Simulation summary

Crystal	Space group	System	Method	Cell volume per atom [Å^3/atom]	observed
Al₄TeSe₂S	P3m1, trigonal	-	PET-OMat-S+D3(BJ) (machine-learned potential)	25.0	-
Sn₂Ti₂S₇Se	P3m1, trigonal	+0.8% uniaxial strain along [1-100]	PET-OMat-S+D3(BJ) (machine-learned potential)	21.2	-
Ru7Ni3	Amm2	+1.6% biaxial strain in the (100) plane	PET-OMat-S (machine-learned potential)	13.3	-
SnZr₃Hf₄	Pmm2, orthorhombic	-0.5% uniaxial strain along [010]	MACE-MPA-0 (machine-learned potential)	22.6	-
ordered Zr₀.₄Ti₀.₆N	C2/m, monoclinic	at 1.5 GPa	MACE-MPA-0 (machine-learned potential)	10.7	-
AuScGe	P6₃mc, hexagonal	-	DFT-r2SCAN	18.7	volume = 18.34 Å³/atom (diffraction)
Au₂MnLa	P4/mmm, tetragonal	+1% biaxial strain in the (001) plane	DFT-PBEsol	20.3	-
Ba3NiSi2O8	C2/c	-	PBE+U	14.5	-
SrGeP2	P3m1	-	PET-OMat-S (machine-learned potential)	29.0	-
Sn₃GeSi₃	Cm, monoclinic	-	PET-OMAD-S (machine-learned potential)	26.0	-
Ag₃Y	Fm3̄m, cubic	-	SevenNet-0 (machine-learned potential)	21.0	-
InB₄Sb₅	Cm, monoclinic	-	DFT-r2SCAN	20.9	-
Ba3Ru2O7	I4/mmm	-	MACE-MPA-0 (machine-learned potential)	14.9	-
NaBiS2	Fdd2	-	PET-MAD-S 1.6 (machine-learned potential)	23.9	-
W₆Ta	Fmmm, orthorhombic	-	DFT-PBE	16.4	-
Pd₂GeIn	C222, orthorhombic	at 2.5 GPa	PET-MAD-S 1.6 (machine-learned potential)	16.9	-
TaRuSr₂O₆	P4/mmm, tetragonal	-	SevenNet-l3i5 (machine-learned potential)	13.1	-
R-phase BFO	-	-1.5% biaxial strain in the (0001) plane	DFT-PBE	12.5	unstrained BiFeO3 (R3c): volume = 12.47 Å³/atom (295 K, diffraction)
Sn₂Si₃CGe₄	Imm2, orthorhombic	+2% biaxial strain in the (001) plane	PET-OMAD-S (machine-learned potential)	21.6	-
Sn₂GeTe₃	P3̄m1, trigonal	+2.4% uniaxial strain along [1-100]	PET-OMat-S (machine-learned potential)	31.1	-
SbAlP2	Cm	-	r²SCAN+rVV10	23.7	-
Al₇V₆Ba₇	P3̄m1, trigonal	-	DFT-PBE	27.6	-
AlZnScC₂	P4̄m2, tetragonal	-	RPBE	13.9	-
tiemannite (mercuric selenide)	-	-	RPBE	30.9	volume = 28.15 Å³/atom (diffraction)